Calculated properties

## Pt$_{3}$Ti$_{3}$GeSi$_{2}$ (P-62m)
GGA-PBEsol results
volume: 15 Å³ per atom

## Ga2Al3As3Sb2 (Cm)
GGA-PBE results
mean electron mass: 0.04 electron masses

## AlInCdO$_{4}$ (R3m), Hg atom occupying an In lattice site (Hg$_{In}$), biaxially strained by +1.5% in the ordered crystal's own (0001) plane, 1 out of 4
r²SCAN results
remark: doubtful: it includes the strain energy of another functional's geometry
substitution energy: 5.1 eV

## WNbS$_{2}$Se$_{2}$ (P3m1), Sb atom occupying a Se lattice site (Sb$_{Se}$) (next to 3 Nb), 25% Sb substitution
PBE+D3(BJ) results
lattice constant a: 3.248 Å
lattice constant c: 12.73 Å
mean distance from the doped site to its 3 nearest neighbours: 2.997 Å
change in volume per atom: 1.061 %

## Pd (Fm-3m)
r²SCAN results
longitudinal speed of sound in a polycrystal: 4.492 km/s
transverse speed of sound in a polycrystal: 1.791 km/s
elastic Debye temperature: 245.2 K
experiment: longitudinal speed of sound = 4540 m/s (fcc, 293 K), transverse speed of sound = 1932 m/s, or 1.932 km/s (polycrystal, 293 K), Debye temperature = 274 K (fcc)

## tetradymite-type Sb2SeTe2 (R-3m), sheet, 2 layers
HSE results
theoretical band gap: 0.6 eV
experiment: bulk Sb2SeTe2 (R-3m): band gap = 0.34 eV (296 K, optical transmission)

## anatase-type ZrO2 (I41/amd), La substituting for Zr, 1 in 18
r²SCAN results
lattice constant a: 4.031 Å
lattice constant c: 10.84 Å
mean distance from the doped site to its 6 nearest neighbours: 2.324 Å
change in volume per atom: 2.204 %

## Ga4Se3S (P3m1), As substituting for S, 1 in 4
MACE-MPA-0+D3(BJ) (machine-learned potential) results
substitution energy: 1.5 eV

## ZrSrO$_{3}$ (Pnma), (001) slab, 5.8 Å thin film
r²SCAN results
mean distance to the nearest neighbour: 2.089 Å
distance between the film's outermost nuclei: 4.750 Å
shortest distance between two atoms: 1.938 Å

## TiGeO$_{4}$ (Cmmm)
LAK results
theoretical band gap: 1.9 eV

## ordered In$_{0.5}$Ga$_{0.5}$AlO$_{3}$ (Cm), neutral vacant Al site (Va$_{Al}$) (4-fold site), calculated in a cell of 30 atoms
GGA-PBEsol results
mean outward shift of the defect site's first shell of neighbours: 0.288 Å
largest shift of a host atom: 0.586 Å

## Sn$_{2}$Hf (P6$_{2}$22), (0001) slab, 12.8 Å thin film
GGA-PBEsol results
density of states within about 0.2 eV of the Fermi level: 0.616 states/eV per atom